formula & symmetry & method & volume per atom [Å^3/atom] & measured \\
\hline
rhombohedral Bi2Te3 & R-3m & r2SCANh & 36.3 & volume 33.95 Å³/atom (diffraction) \\